DFT results

With r²SCAN, we obtain for monoclinic Cu3Pd4Ni2 [#12] a largest atom-resolved magnetic moment of 0.96 Bohr magnetons, a spontaneous magnetization of 0.23 T and a Fermi-level spin polarization magnitude of 63 %.

With r²SCAN, we obtain for monoclinic V2BiO6 [#11] a largest atom-resolved magnetic moment of 0.45 Bohr magnetons, a spontaneous magnetization of 0.11 T and a min(E_non-FM) − EFM of 1 meV per magnetic atom.

Calculations on Ba2CaMnSe4 [P21/m] with r²SCAN yield a largest atom-resolved magnetic moment of 4.17 Bohr magnetons, a spontaneous magnetization of 0.00 T and a min(E_non-FM) − EFM of -42 meV per magnetic atom.

With r²SCAN, we obtain for triclinic Au3YO6 [#2] (remark: the magnetic order is undecided) a largest atom-resolved magnetic moment of 0.37 Bohr magnetons, a spontaneous magnetization of 0.04 T, a Fermi-level spin polarization magnitude of 53 % and a min(E_non-FM) − EFM of 0.0 meV per magnetic atom.

Calculations on Ti2CrGe [F-43m] with r²SCAN yield a largest atom-resolved magnetic moment of 2.98 Bohr magnetons, a spontaneous magnetization of 0.00 T and a Fermi-level spin polarization magnitude of 100 %.

Calculations on triclinic CaGeO4 [#2] with r²SCAN yield a largest atom-resolved magnetic moment of 0.60 Bohr magnetons, a spontaneous magnetization of 0.02 T and a min(E_non-FM) − EFM of -3 meV per magnetic atom.

Calculations on trigonal Sn2RuMn9 [#164] with r²SCAN (remark: the magnetic order is undecided) yield a largest atom-resolved magnetic moment of 3.86 Bohr magnetons, a spontaneous magnetization of 0.22 T, a Fermi-level spin polarization magnitude of 13 % and a min(E_non-FM) − EFM of -117 meV per magnetic atom.

With r2SCAN+rVV10, we obtain for monoclinic ZrHfFeS5 [#7] a largest atom-resolved magnetic moment of 3.06 Bohr magnetons, a spontaneous magnetization of 0.00 T, a Fermi-level spin polarization magnitude of 0.00 % and a min(E_non-FM) − EFM of -172 meV per magnetic atom.

Calculations on La2Co3Ni7 [Pmma] with r²SCAN yield a largest atom-resolved magnetic moment of 1.89 Bohr magnetons, a spontaneous magnetization of 0.50 T, a Fermi-level spin polarization magnitude of 51 % and a min(E_non-FM) − EFM of 6 meV per magnetic atom.

When NiFe2O4 (inverse spinel, Fd-3m) is measured, the ordered moment is 4.86 μB (for Fe, tetrahedral A site, neutron diffraction). When NiFe2O4 (trevorite, Fd-3m) is measured, the saturation magnetisation is 0.339 T. Calculations on NiFe2O4 [Ima2] with r2SCAN+U yield a largest atom-resolved magnetic moment of 3.99 Bohr magnetons, a spontaneous magnetization of 0.32 T and a min(E_non-FM) − EFM of -182.9 meV per magnetic atom.

Experiment gives Al2FeMn (alloy, Pm-3m) a saturation moment per atom of 0.4725 μB (5 K, vibrating sample magnetometry). With r²SCAN, we obtain for tetragonal Al2FeMn [#119] a largest atom-resolved magnetic moment of 3.10 Bohr magnetons, a spontaneous magnetization of 1.17 T, a Fermi-level spin polarization magnitude of 62 % and a min(E_non-FM) − EFM of 63 meV per magnetic atom.

Calculations on tetragonal TiCrN [#129] with r²SCAN yield a largest atom-resolved magnetic moment of 1.82 Bohr magnetons, a spontaneous magnetization of 0.00 T, a Fermi-level spin polarization magnitude of 0.00 % and a min(E_non-FM) − EFM of -181 meV per magnetic atom.

Calculations on monoclinic Fe3MnB4 [#6] with r²SCAN yield a largest atom-resolved magnetic moment of 2.44 Bohr magnetons, a spontaneous magnetization of 1.52 T, a Fermi-level spin polarization magnitude of 22 % and a min(E_non-FM) − EFM of 10 meV per magnetic atom.

With r²SCAN, we obtain for triclinic HfCuO3 [#2] a largest atom-resolved magnetic moment of 0.66 Bohr magnetons, a spontaneous magnetization of 0.00 T and a min(E_non-FM) − EFM of -12 meV per magnetic atom.

Calculations on Ti6Mn9Ga2Si [P-3m1] with r²SCAN (remark: the magnetic order is undecided) yield a largest atom-resolved magnetic moment of 2.85 Bohr magnetons, a spontaneous magnetization of 0.06 T and a Fermi-level spin polarization magnitude of 9 %.

Calculations on SrTiC [P4/nmm] with r²SCAN (remark: the magnetic order is undecided) yield a largest atom-resolved magnetic moment of 0.06 Bohr magnetons, a spontaneous magnetization of 0.02 T and a Fermi-level spin polarization magnitude of 10 %.

With r²SCAN, we obtain for Cu3InO6 [R-3m] (remark: the magnetic order is undecided) a largest atom-resolved magnetic moment of 0.07 Bohr magnetons, a spontaneous magnetization of 0.00 T, a Fermi-level spin polarization magnitude of 61 % and a min(E_non-FM) − EFM of 0.0 meV per magnetic atom.

Calculations on trigonal Ti2MnGeO6 [#147] with r2SCAN+U yield a largest atom-resolved magnetic moment of 4.15 Bohr magnetons, a spontaneous magnetization of 0.00 T and a min(E_non-FM) − EFM of -35 meV per magnetic atom.

Calculations on monoclinic Ir2BiO7 [#15] with r2SCAN+rVV10 (remark: the magnetic order is undecided) yield a largest atom-resolved magnetic moment of 0.32 Bohr magnetons, a spontaneous magnetization of 0.00 T, a Fermi-level spin polarization magnitude of 0.00 % and a min(E_non-FM) − EFM of -3 meV per magnetic atom.

Calculations on VO [R-3m] with HSE yield a largest atom-resolved magnetic moment of 2.34 Bohr magnetons and a spontaneous magnetization of 1.66 T.

With r²SCAN, we obtain for trigonal GaRh4Fe7 [#164] a largest atom-resolved magnetic moment of 3.30 Bohr magnetons, a spontaneous magnetization of 1.78 T, a Fermi-level spin polarization magnitude of 47 % and a min(E_non-FM) − EFM of 58 meV per magnetic atom.

With r2SCAN+rVV10, we obtain for triclinic HfFeNS2 [#2] a largest atom-resolved magnetic moment of 3.65 Bohr magnetons, a spontaneous magnetization of 0.00 T and a min(E_non-FM) − EFM of -228 meV per magnetic atom.

With r²SCAN, we obtain for monoclinic Fe6Co7Ni10Si7O40 [#8] a largest atom-resolved magnetic moment of 3.78 Bohr magnetons, a spontaneous magnetization of 0.71 T and a min(E_non-FM) − EFM of -111 meV per magnetic atom.

Calculations on rhombohedral Cr3TiB8 [#160] with r²SCAN yield a largest atom-resolved magnetic moment of 1.91 Bohr magnetons, a spontaneous magnetization of 0.00 T, a Fermi-level spin polarization magnitude of 0.00 % and a min(E_non-FM) − EFM of -16 meV per magnetic atom.